{"compound": "AlFeO3", "space_group": "R32, #155", "system": "external pressure of 6 GPa", "method": "HSE03", "calculated lowest direct band-gap energy E_dir [eV]": 3.640, "largest single-site spin moment (m_max) [Bohr magnetons]": 3.903}
{"compound": "RbMnPBr", "space_group": "Cc", "method": "DFT (PBEsol)", "remark": "not the ground state", "Mn-site bond length averaged over the 2 nearest neighbours [Å]": 2.155}
{"compound": "3C-SiC", "method": "DFT (PBEsol)", "elastic constant C44 [GPa]": 243.8, "polycrystalline Poisson's ratio ν (Hill average)": 0.170, "empirically estimated Vickers hardness [GPa]": 28.25, "isotropic aggregate V_P [km s⁻¹]": 12.10, "polycrystalline transverse sound velocity [km s⁻¹]": 7.629, "Θ_D (elastic) [K]": 1147, "lab value": "C44 = 256 GPa (cubic), Poisson's ratio = 0.16 (β, cubic, polycrystal, chemical vapor deposited), Vickers hardness = 2500 kgf/mm² (β, pressureless-sintered dense commercial ceramic), longitudinal speed of sound = 11.2 km/s (cubic), Debye temperature = 1200 K (3C, quoted as acoustic-phonon Debye temperature, approximate); SiC (phase not stated): transverse speed of sound = 7.27 km/s"}
{"compound": "Hg3S2Te", "space_group": "I-4m2", "method": "DFT (PBE)", "elastic constant C44 [GPa]": 15.55, "polycrystalline Poisson's ratio ν (Hill average)": 0.367, "isotropic aggregate V_P [km s⁻¹]": 2.875, "polycrystalline transverse sound velocity [km s⁻¹]": 1.318, "Θ_D (elastic) [K]": 142.3}
{"compound": "CaMn4O8", "space_group": "R-3m", "system": "-1% biaxial strain in the (0001) plane", "method": "DFT (PBEsol)", "density of electronic states g(E) within roughly 0.4 eV on either side of the Fermi level [states/eV per atom]": 0.373, "spin polarization near the Fermi level [%]": -99.27, "largest single-site spin moment (m_max) [Bohr magnetons]": 2.111, "total energy per atom referenced to zero strain [meV/atom]": 2.460, "mean in-plane stress σ_∥ (positive = tensile) [GPa]": -3.347}
{"compound": "AuSb2GaSe5", "space_group": "P3m1", "method": "PBE+D3(BJ)", "ρ_calc [g cm⁻³]": 7.181, "mean distance to the closest neighbouring atom [Å]": 2.748, "cell parameter a [Å]": 3.965, "lattice parameter c [Å]": 15.37, "Au-site bond length averaged over the 6 nearest neighbours [Å]": 2.739}
{"compound": "CuAu-type GaInAs2", "system": "-1.5% equibiaxial strain in (001)", "method": "PET-MAD-S 1.6 (machine-learned potential)", "total energy per atom referenced to zero strain [meV/atom]": 3.106, "mean in-plane stress σ_∥ (positive = tensile) [GPa]": -1.324}
{"compound": "CuP2", "space_group": "P21/c, #14", "system": "under uniaxial strain of +0.8% in the [010] direction", "method": "DFT (PBEsol)", "remark": "without LO-TO splitting", "ω_max(Γ) [cm^-1]": 486, "lab value": "CuP2 (monoclinic, P21/c): highest zone-centre phonon = 496 cm⁻¹ (film, 300 K, Raman)"}
{"compound": "Fe4Se3F5", "space_group": "Cmcm, #63", "method": "PET-OMat-S (machine-learned potential)", "remark": "not the ground state; doubtful: it relaxed to a cell whose proportions differ from the given one's by over 8%", "frequency of the lowest Γ-point optical mode (negative values denote imaginary frequencies) [cm^-1]": -95.13}
{"compound": "GaBAs2", "space_group": "P-4m2, #115", "method": "DFT (r2SCAN)", "ρ_calc [g cm⁻³]": 5.322, "mean distance to the closest neighbouring atom [Å]": 2.217, "cell parameter a [Å]": 3.660, "lattice parameter c [Å]": 5.366, "As-site bond length averaged over the 4 nearest neighbours [Å]": 2.274}
{"compound": "Ti3HfO8", "space_group": "P2/m, #10", "system": "-1.5% (001) biaxial strain, out-of-plane dimension fixed", "method": "DFT (PBEsol)", "remark": "doubtful", "total energy per atom referenced to zero strain [meV/atom]": 8.920}
{"compound": "TiMo2N3", "space_group": "P-6m2, #187", "method": "DFT (PBEsol)", "bulk modulus [GPa]": 347}
{"compound": "Zr2BiLiO6", "space_group": "Pmm2, #25", "method": "MACE-MPA-0+D3(BJ) (machine-learned potential)", "heat of formation [eV atom⁻¹]": -2.71}
{"compound": "ZrSiO4", "space_group": "P63mc, #186", "system": "+3% (0001) biaxial strain, out-of-plane dimension fixed", "method": "SevenNet-0 (machine-learned potential)", "total energy per atom referenced to zero strain [meV/atom]": 29.84, "mean in-plane stress σ_∥ (positive = tensile) [GPa]": 6.295}
{"compound": "Ti2N2O", "space_group": "Cmc21, #36", "system": "-2% equibiaxial strain in (100)", "method": "DFT (r2SCAN)", "cell parameter a [Å]": 10.21, "b-axis lattice constant [Å]": 5.897, "lattice parameter c [Å]": 5.326, "ρ_calc [g cm⁻³]": 2.895, "mean distance to the closest neighbouring atom [Å]": 1.849, "distance from nitrogen to the closest atom in its first coordination shell [Å]": 1.893}
{"compound": "Zn3HgTe4", "space_group": "P3m1, #156", "method": "DFT (PBE)", "frequency of the lowest Γ-point optical mode (negative values denote imaginary frequencies) [cm^-1]": 21.35}